When MoW2N3 [P-6m2] is calculated with PET-MAD-S 1.6 (machine-learned potential), the bulk elastic modulus is 320 GPa.
We ran PET-MAD-S 1.6 (machine-learned potential) on Pb3Ge5 [P3m1] and found that its bulk elastic modulus is 43 GPa.
We ran DFT (PBE) on In2GaAl3N6 [P3m1] and found that its bulk elastic modulus is 159 GPa.
We ran DFT (PBEsol) on Ga3PAs2 [P3m1] (constrained to the In3PAs2 lattice) and found that its bulk elastic modulus is 20 GPa.
Experimentally, Al2O3 (corundum, R-3c) has a bulk modulus of 252 GPa. When Al2O3 [R-3] is calculated with CHGNet 0.3.0 (machine-learned potential), the bulk elastic modulus is 164 GPa.
We ran DFT (PBEsol) on Li6SbBi [R-3m] and found that its bulk elastic modulus is 32 GPa.
We ran DFT (PBE) on Pd3LaSe4 [Pm-3n] and found that its bulk elastic modulus is 85 GPa.
We ran PET-MAD-S 1.6 (machine-learned potential) on NbTaSi2 [R-3m] and found that its bulk elastic modulus is 154 GPa.
When NbSeTe [P63mc] is calculated with rev-vdW-DF2, the bulk elastic modulus is 41 GPa.
In the lab, ZrCaO3 (Pnma) shows a bulk modulus of 154 GPa (high-pressure diffraction). We ran rigid-ion Morse (force field) on ZrCaO3 [Cm] and found that its bulk elastic modulus is 107 GPa.
We ran PET-OMat-S (machine-learned potential) on HfTiC2 [P4/mmm] and found that its bulk elastic modulus is 233 GPa.
When ZnMnTa [Ama2] is calculated with PET-OMat-S (machine-learned potential), the bulk elastic modulus is 170 GPa.
When BiCuTe2 [Pnma] is calculated with MACE-MPA-0 (machine-learned potential), the bulk elastic modulus is 38 GPa.
When Pb2Co2RuMn [P-3m1] is calculated with PET-OMat-S (machine-learned potential), the bulk elastic modulus is 128 GPa.
When NbTaC2 [P4/mmm] is calculated with optB88-vdW, the bulk elastic modulus is 311 GPa.
When VW2Si3 [Cm] is calculated with PET-OMAD-S (machine-learned potential), the bulk elastic modulus is 208 GPa.
When SrCaPI [P4/mmm] is calculated with DFT (PBEsol), the bulk elastic modulus is 39 GPa.
We ran SevenNet-l3i5 (machine-learned potential) on Ga3InN2As2 [Pm] and found that its bulk elastic modulus is 65 GPa.
Measurements on GaAs (phase not stated) find a bulk modulus of 75.5 GPa (298 K, cubic, from single-crystal elastic constants). When wurtzite GaAs [P63mc] is calculated with MACE-MPA-0 (machine-learned potential), the bulk elastic modulus is 66 GPa.
We ran DFT (LDA) on cubic BiLi3 and found that its bulk elastic modulus is 34 GPa.
We ran PET-MAD-S 1.6 (machine-learned potential) on Sc5Y2N7 [R-3m] and found that its bulk elastic modulus is 175 GPa.
When SnC8Si [P1] (ordered P1 structure with 80% unlike-atom pairs) is calculated with PET-OMat-S (machine-learned potential), the bulk elastic modulus is 253 GPa.
We ran DFT (r2SCAN) on SrSeS [Cc] and found that its bulk elastic modulus is 40 GPa.
We ran DFT (PBEsol) on L12 PdNi3 and found that its bulk elastic modulus is 215 GPa.